Within r2SCAN, Ba6ZrO8 in Fm-3m is found to have a calculated min. direct gap of 3.02 eV. Within HSE06, Ba2BiNbO6 in R-3 is found to have a calculated min. direct gap of 3.14 eV. As measured, Ba2BiNbO6 (double perovskite, R-3) has a smallest direct gap of 3.24 eV (film, UV-vis transmission and reflection). NaPO3 in P21/c was studied in HSE06, where its calculated min. direct gap equals 7.27 eV. LiCaAs in Pnma was studied in HSE06, where its calculated min. direct gap equals 1.84 eV.